Computed values

According to SevenNet-0 (machine-learned potential), hexagonal NaFeSn intermetallic [P63/mmc, no. 194] (remark: not the ground state) has a minimum optical phonon frequency ω_min at the Γ point (imaginary modes negative) of 51.29 cm^-1.
At the revTPSS level, rhombohedral Co2Cu3 intermetallic [R-3m, no. 166] shows a D(E) averaged from about 0.2 eV below to about 0.2 eV above E_F of 0.481 states/eV per atom, a spin polarization near E_F of -36.35 % and a largest local spin magnetic moment μ_spin of 1.630 μB.
At the GGA-PBEsol level, monoclinic Ge3Si3N8 [C2, no. 5] (ε_biax = -1% in the (010) plane) shows a CBM effective mass of 0.39 m_e.
In the lab, BN (hexagonal layered, P63/mmc) shows a smallest direct gap of 6.36 eV (film, 300 K, photocurrent excitation spectroscopy). At the optB88-vdW level, hexagonal BN [P63/mmc, no. 194] (ε_biax = +1.2% in the (0001) plane) shows a calculated minimum direct energy gap of 3.313 eV.
At the GGA-PBE level, tetragonal Ba2Mn2Sb3Bi [I4mm, no. 107] (ε_biax = +1.5% in the (001) plane) shows a net magnetic moment μ of 0.00 μB per atom.
According to GGA-PBE, hexagonal NaAgSn intermetallic [P63/mmc, no. 194] (with the lattice vectors of NaCuSn) has a D(E) averaged from about 0.2 eV below to about 0.2 eV above E_F of 0.354 states/eV per atom.
At the GGA-PBEsol level, Ba3Si6N2O12 [P-3] shows a CBM effective mass of 0.47 m_e.
According to revTPSS, PtGe [F-43m] (remark: without LO-TO splitting) has a highest Γ-point phonon frequency of 234 cm^-1.
As measured, YNi5 (P6/mmm) has a = 4.893, c = 3.975 Å (hexagonal) and a density of 7.76 g/cm³ (CaCu5 type, X-ray density from lattice constants). According to GGA-PBEsol, YNi5 [P6/mmm] has an a-axis lattice constant of 4.809 Å, a c-axis length of 3.902 Å, a calculated density of 8.127 g/cm³ and a mean distance to the closest neighbouring atom of 2.458 Å.
According to r²SCAN, tetragonal LaBiAl2O6 (lanthanum bismuth aluminum oxide) [P4/mmm, no. 123] has an atomic volume of 10.7 Å3/atom.
According to HSE06@PBE, trigonal Ge2SbAsTe5 [P3m1, no. 156] (uniaxial strain ε = -2.4% along [1-100]) (remark: doubtful: the step to a band edge, which was taken from another method's bands, may not hold here) has a calculated minimum direct energy gap of 0.338 eV.
According to SevenNet-l3i5 (machine-learned potential), MgCdAl4O8 [F-43m] has a speed of sound (longitudinal, polycrystalline) of 8.146 km s⁻¹, a polycrystalline shear wave velocity of 4.191 km s⁻¹ and a Debye temperature Θ_D from the average sound velocity of 641.1 K.
According to r²SCAN, SiSn [P63mc] (remark: doubtful: it includes the strain energy of another functional's geometry) has a formation energy from the elements of 0.16 eV per atom.
According to MACE-MPA-0 (machine-learned potential), orthorhombic HfTi2WO8 (hafnium titanium tungsten oxide) [Imm2, no. 44] (remark: without LO-TO splitting) has a highest Γ-point phonon frequency of 698 cm^-1.
At the HSEsol level, a sheet of NdLaI4 (neodymium lanthanum iodide) shows a largest local spin magnetic moment μ_spin of 3.481 μB.
According to GGA-PBEsol, V3Cu3Sn2 [P-6m2] (on the lattice of Mn3Cu3Sn2) has a density of states at the Fermi level of 0.766 states/eV per atom.